Simulation summary

Crystal  Space group  System  Method  Remark  Result  experiment
FeMn  P-3m1  -  RPA@PBEsol  doubtful: it includes the strain energy of another functional's geometry  mixing energy relative to Fe and Mn in the P6/mmm structure -4.424 meV/atom  -
γ-manganese dioxide  C2/m  (001) slab, 19.6 Å film  MS0  not the ground state  EA 6.34 eV  MnO2 (β, P42/mnm): electron affinity = 5.29 eV (pyrolytic, n-type, high vacuum after heat treatment)
PbCs2BrI3  Immm  (100) slab, 8.8 Å film  DFT (r2SCAN)  -  surface formation energy 0.13 J/m2  -
wolframite-type magnesium tungsten oxide  P2/c  Rh atom occupying a Mg lattice site, 1 in 4  hybrid DFT (HSE06)  -  computed HOMO-LUMO energy gap ΔE_HL 1.174 eV; net spin magnetization integrated over the cell 1 Bohr magnetons; largest single-site spin moment (m_max) 0.693 Bohr magnetons  -
Al2PtSr  R-3m  -  DFT (LDA)  -  density of states within about 0.2 eV of the Fermi energy 0.713 states/eV per atom; mean Fermi velocity ⟨v_F⟩ 4.132 10⁵ m/s  -
NbHf3N4  R-3m  (11-20) slab, 7.9 Å film  HISS  -  work function φ 3.55 eV  -
GeSe (germanium monoselenide)  Amm2  -  hybrid DFT (HSE06)  -  computed E_g 0.00 eV  GeSe (Pnma): band gap = 1.13 eV (single crystal, room-temperature absorption)
SrRhPF  P4/nmm  Sb substituting for P, 1 in 8  DFT (r2SCAN)  -  cell parameter a 4.077 Å; lattice constant c 8.627 Å; mean dopant-site bond length (CN = 4) 2.615 Å; volume change per atom 2.180 %  -
VSe2 (vanadium diselenide)  Cmce  -  r²SCAN+D3(BJ)  -  average volume per atom 20.4 Å3/atom  -
AgLi2NaI4  I-42m  -  hybrid DFT (HSE06)  -  computed E_g^dir 4.270 eV  -
VTiB2  Pm  -  MS-PBEl  doubtful: it includes the strain energy of another functional's geometry  ΔE_mix vs. Cmcm VB and Cmcm TiB 12.02 meV/atom  -
PdRuYLa  F-43m  (110) slab, 9.9 Å film  DFT-PBEsol  -  surface formation energy 1.07 J/m2  -